Computed values

With MGGAC, we obtain for Ba₂LaNbO₆ (I4/m) (under uniaxial strain of +0.8% in the [100] direction) a theoretical smallest direct gap of 3.878 eV.
Calculations on gamma-phosphorus(V) nitride (Imm2) (pressure: 4 GPa) with DFT-HSE06 yield a theoretical smallest direct gap of 4.866 eV.
With DFT-HSE06, we obtain for KHI₂ (I4/mcm) (under biaxial strain of -1.5% in the (001) plane) a theoretical smallest direct gap of 4.718 eV, an energy relative to the unstrained cell of 1.487 meV/atom and a mean in-plane stress, positive in tension of -0.418 GPa.
Calculations on Rb2SBr4I2 (C2/m) with optB88-vdW yield a theoretical smallest direct gap of 0.828 eV.
With mTASK, we obtain for YScIn2N4 (Cm) a theoretical smallest direct gap of 2.202 eV.
Calculations on CClN (Pmmn) (pressure: 3 GPa) with HSE06+D3 yield a theoretical smallest direct gap of 7.277 eV.
With CAM-B3LYP, we obtain for B₇P₂As₃Sb₂ (R3m) (under biaxial strain of +2.4% in the (112̄0) plane) a theoretical smallest direct gap of 4.641 eV, an energy relative to the unstrained cell of 17.92 meV/atom and a mean in-plane stress, positive in tension of 8.034 GPa.
Calculations on In3AlP4 (I-42m) with B3LYP yield a theoretical smallest direct gap of 2.384 eV. In the lab, In3AlP4 (alloy, P63mc) shows a band gap of 2.05 eV (nanostructure, 300 K, cathodoluminescence).
Calculations on distrontium silicate (Sr₂SiO₄) (P2₁/m) with MS-B86bl yield a theoretical smallest direct gap of 4.899 eV.
With GW (G₀W₀@HSE06), we obtain for MgBi₄O₈ (P1̄) (under biaxial strain of -1% in the (001) plane) a theoretical smallest direct gap of 2.634 eV.
With DFT (LDA), we obtain for gallium orthoniobate (GaNbO₄) (F4̄3m) (constrained to the AlNbO₄ lattice) a theoretical smallest direct gap of 5.055 eV.
Calculations on Sn3CdSSe3 (R3m) with DFT-HSE06 yield a theoretical smallest direct gap of 0.541 eV and a hole mass (harmonic mean over directions) of 0.373 m_e.
With AM05, we obtain for ScGaAl₂N₄ (Cm) a theoretical smallest direct gap of 3.329 eV.
With DFT-HSE06, we obtain for LuScCu₂O₂S₂ (P4mm) a theoretical smallest direct gap of 2.533 eV.
Calculations on Al3AsSb2 (I-4m2) (-1.2% biaxial strain in the (001) plane) with optB86b-vdW yield a theoretical smallest direct gap of 0.919 eV.
With DFT-HSE06, we obtain for CaSc2O4 (Fd-3m) a theoretical smallest direct gap of 5.802 eV.
Calculations on Sr4SeTe3 (Cmmm) with DD-PBE0 yield a theoretical smallest direct gap of 2.837 eV.
Calculations on Fr₅CuO₂Te (P4/mmm) (under biaxial strain of -3% in the (110) plane) with HISS yield a theoretical smallest direct gap of 2.009 eV.
With DFT-HSE06, we obtain for As₄SiS₈ (F4̄3m) a theoretical smallest direct gap of 2.351 eV.
With DFT-HSE06, we obtain for ZrMo2O8 (Pmn21) (+1.6% biaxial strain in the (001) plane, other dimensions held) a theoretical smallest direct gap of 4.857 eV.
Calculations on SnSi₇ (P3m1) (under biaxial strain of +1.2% in the (0001) plane) with DFT-r2SCAN (remark: doubtful: the gap is so narrow that the bands may be crossed or inverted) yield a theoretical smallest direct gap of 0.206 eV.
Calculations on Sc3AlN4 (Pm-3m) (+3% biaxial strain in the (001) plane) with DFT-HSE06 yield a theoretical smallest direct gap of 1.415 eV, an energy relative to the unstrained cell of 24.51 meV/atom and a mean in-plane stress, positive in tension of 11.55 GPa.
With PBE0, we obtain for Ca₂AlNO₂ (Cmc2₁) a theoretical smallest direct gap of 4.310 eV.
Calculations on Ruddlesden-Popper K₃Zn₂F₇ (under biaxial strain of +0.8% in the (100) plane) with DFT-HSE06 yield a theoretical smallest direct gap of 7.912 eV.